Calculated properties

Calculations on BiInTe [Pnma] with r²SCAN and r²SCAN+rVV10 yield a static dielectric constant κ of 18.3.

With HSE06 hybrid DFT, we obtain for monoclinic PbP7 [P2_1/c, No. 14] a high-frequency relative permittivity of 11.0, an index of refraction of 3.32, a birefringence of 0.174, a below-bandgap Fresnel reflectance of 0.289 and an α_el of 33.1 Å³ per formula unit.

Calculations on CuAuF4 [P-1] (at 300 K) with r2SCAN meta-GGA yield a median v_g (heat carriers, highest-κ direction) of 1.3 km s⁻¹ and a median relaxation time of heat-carrying phonons along the highest-κ direction of 4.0 ps.

Calculations on orthorhombic SrCaMgAsP [Cmc2_1, No. 36] with r²SCAN+rVV10 yield a specific heat capacity at constant volume c_V (T = 298 K) of 0.449 J g⁻¹ K⁻¹.

With r²SCAN+U, we obtain for KV(SO4)2 [R-3] (at 600 K) a lattice thermal conductivity κ_L of an individual 100 nm crystallite along the a axis of 1.7 W/(m·K), a κ_L ∥ b (within one 100 nm grain) of 1.7 W/(m·K) and a single-grain lattice thermal conductivity κ_l (c axis, 100 nm grain) of 0.66 W/(m·K).

With r2SCAN meta-GGA, we obtain for rhombohedral NaBa3IrO6 [R-3c, No. 167] (remark: may be too low, without LO-TO splitting) a phonon cutoff frequency of 634 cm⁻¹.

Calculations on monoclinic Ba2Yb(BO3)2Cl [P2_1/m, No. 11] (T/K = 300) with r2SCAN meta-GGA yield a lattice thermal conductivity κ_L of an individual 100 nm crystallite along the a axis of 1.4 W/(m·K), a κ_L ∥ b (within one 100 nm grain) of 1.5 W/(m·K) and a single-grain lattice thermal conductivity κ_l (c axis, 100 nm grain) of 0.97 W/(m·K).

With r2SCAN meta-GGA, we obtain for BaAg2S2 [P-3m1] a percent change in lattice parameter a per 1% change in volume of 0.35 and a Δc/c (%) per 1% ΔV/V of 0.30.

With r²SCAN + SOC, we obtain for trigonal scandium sesquitelluride (Sc2Te3) [P-31c, No. 163] (remark: The undoped crystal's own electrons and holes change the coefficient by 10 μV/K or more up to 10¹⁸ per cm³ at 300 K, up to 10¹⁹ at 600 K and up to 10²⁰ at 900 K, and the second set's often at heavier doping and lower temperature too. Those values hang on the gap, and on giving electrons and holes the same relaxation time. r2SCAN usually makes a gap too narrow. HSE06 gives these bands a gap of 0.54 eV) an intrinsic carrier density at 300 K of 5.2e+17 cm⁻³, an intrinsic carrier density at 600 K of 1e+19 cm⁻³ and an intrinsic carrier density at 900 K of 3.6e+19 cm⁻³.

With PBEsol + SOC, we obtain for AlB2-type tantalum diboride a phonon energy at 50% accumulation of the 77 K electrical resistivity of 15 meV.

Measurements on CdV2O6 (C2/m) find a volume of 12.01 Å³/atom (diffraction). Calculations on brannerite-type CdV2O6 [C2/m] with r2SCAN meta-GGA yield a cell volume per atom of 11.9 Å³/atom.

With r²SCAN+rVV10, we obtain for hexagonal W3MoTe2Se6 [P-6m2, No. 187] (T/K = 600) a lattice thermal conductivity κ_L of an individual 100 nm crystallite along the a axis of 12 W/(m·K), a κ_L ∥ b (within one 100 nm grain) of 12 W/(m·K) and a single-grain lattice thermal conductivity κ_l (c axis, 100 nm grain) of 0.23 W/(m·K).